{"compound": "tetragonal Ag2Cu2Sn", "space_group": "No. 107", "method": "PBEsol", "remark": "doubtful: it relaxed to a cell whose proportions differ from the given one's by over 8%", "average DOS within approximately ±0.2 eV of the Fermi level [states/eV per atom]": 0.297, "c11 [GPa]": 96.70, "c12 [GPa]": 129.4, "c13 [GPa]": 101.4, "c33 [GPa]": 106.5, "c44 [GPa]": 37.94}
{"compound": "BiIn2SbTe6", "space_group": "Pm", "system": "-3% biaxial strain in the (001) plane", "method": "r2SCAN+D3(BJ)", "remark": "doubtful: the gap is so narrow that the bands may be crossed or inverted", "computed smallest direct gap [eV]": 0.374}
{"compound": "hexagonal BaAu", "space_group": "No. 194", "method": "r2SCAN+rVV10", "average DOS within approximately ±0.2 eV of the Fermi level [states/eV per atom]": 0.604, "average band velocity magnitude at E_F [10⁵ m/s]": 4.380}
{"compound": "tetragonal Sc2TaNbGe2", "space_group": "No. 115", "method": "PBEsol", "average DOS within approximately ±0.2 eV of the Fermi level [states/eV per atom]": 0.980}
{"compound": "Co2PtNi", "space_group": "I4/mmm", "method": "HISS", "remark": "without LO-TO splitting", "highest Γ-point phonon frequency [cm-1]": 228}
{"compound": "Pt2Se3Te", "space_group": "P3m1", "system": "at 0.5 GPa", "method": "LDA", "average volume per atom [A^3/atom]": 20.0}
{"compound": "Cu2In2TeS3", "space_group": "C2", "method": "PBEsol", "isotropic shear modulus μ (Hill approximation) [GPa]": 24.38, "polycrystalline Young's modulus (Hill) [GPa]": 65.35, "max. Γ phonon freq. (computed cell) [cm-1]": 300.4, "excess enthalpy over a mechanical mixture of I-42d CuInS2 and I-42d CuInTe2 [meV atom⁻¹]": 25.03, "Poisson's ratio from the Hill-averaged bulk and shear moduli": 0.340, "polycrystalline longitudinal elastic wave velocity v_l [km/s]": 4.355}
{"compound": "hexagonal RbZnP", "space_group": "No. 194", "method": "r2SCAN", "average volume per atom [A^3/atom]": 26.1}
{"compound": "CuAu-ordered CuInSe2", "expt.": "CuInSe2 (I-42d): highest zone-centre phonon 212 cm⁻¹ (unpolarised far-infrared reflectivity)", "method": "PBEsol", "remark": "without LO-TO splitting", "highest Γ-point phonon frequency [cm-1]": 207}
{"compound": "tetragonal ZrTaGa", "space_group": "No. 129", "method": "SevenNet-l3i5 (machine-learned potential)", "lowest Γ-point phonon frequency excluding acoustic modes (imaginary reported as negative) [cm-1]": 87.78}
{"compound": "CdZn3Hg2S5Se", "space_group": "Cm", "system": "+1.2% biaxial strain in the (001) plane", "method": "PET-MAD-S 1.6+D3(BJ) (machine-learned potential)", "average volume per atom [A^3/atom]": 22.9}
{"compound": "monoclinic K2CdBr2Cl2", "space_group": "No. 12", "method": "PET-OMAD-S (machine-learned potential)", "average volume per atom [A^3/atom]": 29.9}